* O4PbSn3 [P4mm, No. 99]: r2SCAN+D3(BJ) calculated widest band gap in the vicinity of the Fermi level 0.444 eV, calculated energy separation between the highest filled and lowest empty states 0.444 eV
* GeC7 [P-43m], Si substituting for Ge, 1 in 8: DFT (PBEsol) calculated widest band gap in the vicinity of the Fermi level 2.354 eV, calculated energy separation between the highest filled and lowest empty states 2.354 eV
* Pb3SnTi2O9 [P1], neutral Pb vacancy (3-fold site), 45-atom cell: HSEsol calculated widest band gap in the vicinity of the Fermi level 2.299 eV, calculated energy separation between the highest filled and lowest empty states 1.407 eV
* quartz (silica) [P3121, No. 152], Ga_{Si}, 1-in-9 replacement: PBEsol+D3(BJ) calculated widest band gap in the vicinity of the Fermi level 5.401 eV, calculated energy separation between the highest filled and lowest empty states 0.000 eV; vs measured: undoped SiO2 (quartz, P3121): band gap 9.0 eV (approximate)
* SSeW, Vac_{Se}^{0} in a sheet, calculated in a cell of 36 atoms: HSE06@PBE calculated widest band gap in the vicinity of the Fermi level 1.796 eV, calculated energy separation between the highest filled and lowest empty states 1.796 eV
* A-lanthanum oxide, P_{O} (6-fold site), biaxial ε_∥ = +1.5% on (0001), doping level 1/18: DFT (PBE) calculated widest band gap in the vicinity of the Fermi level 2.317 eV, calculated energy separation between the highest filled and lowest empty states 0.000 eV; vs measured: undoped La2O3 (P-3m1): band gap 5.5 eV (optical edge)
* GaIn3N4 [Pm, No. 6], Al_{Ga}, 1-in-4 replacement: PBE+D3 calculated widest band gap in the vicinity of the Fermi level 0.260 eV, calculated energy separation between the highest filled and lowest empty states 0.260 eV
* BiLi6Sb [R-3m, No. 166], -0.5% biaxial strain in the (0001) plane ({111} of the parent cubic lattice): DFT (PBE) calculated widest band gap in the vicinity of the Fermi level 0.511 eV, calculated energy separation between the highest filled and lowest empty states 0.511 eV
* Cl2Li5N [R-3m, No. 166]: PBE0 calculated widest band gap in the vicinity of the Fermi level 3.861 eV, calculated energy separation between the highest filled and lowest empty states 3.861 eV
* cubic gallium nitride, Si_{N}, 1-in-16 replacement: RPBE calculated widest band gap in the vicinity of the Fermi level 0.472 eV, calculated energy separation between the highest filled and lowest empty states 0.000 eV; vs measured: undoped GaN (cubic, F-43m): band gap 3.23 eV (300 K)
* Mo4S3Se5 [P1, No. 1]: HSE06@PBE calculated widest band gap in the vicinity of the Fermi level 1.345 eV, calculated energy separation between the highest filled and lowest empty states 1.345 eV
* Hf2O8SiSn [I-4m2, No. 119], Vac_{Hf}^{0} (8-fold site), calculated in a cell of 24 atoms: HSE06@PBE (remark: doubtful) calculated widest band gap in the vicinity of the Fermi level 3.050 eV
* SnSi4C5 [P3m1], Bi substituting for Sn, 1 in 4: DFT-LDA (remark: doubtful) calculated widest band gap in the vicinity of the Fermi level 0.935 eV
* GeN8Si3Sn2 [C2, No. 5], Ge_{Si}^{0} (site 1 of 2), calculated in a cell of 28 atoms: DFT (r2SCAN) calculated widest band gap in the vicinity of the Fermi level 2.081 eV, calculated energy separation between the highest filled and lowest empty states 2.081 eV
* thallium hexafluorosilicate [Fm-3m, No. 225]: DFT (PBEsol) calculated widest band gap in the vicinity of the Fermi level 4.770 eV, calculated energy separation between the highest filled and lowest empty states 4.770 eV
* CdK2O6Se2 [R-3m, No. 166], Bi_{Se}, 1-in-8 replacement: DFT (r2SCAN) calculated widest band gap in the vicinity of the Fermi level 3.623 eV, calculated energy separation between the highest filled and lowest empty states 0.728 eV; vs measured: undoped CdK2O6Se2 (R-3m): band gap 4.77 eV (powder, UV-vis diffuse reflectance)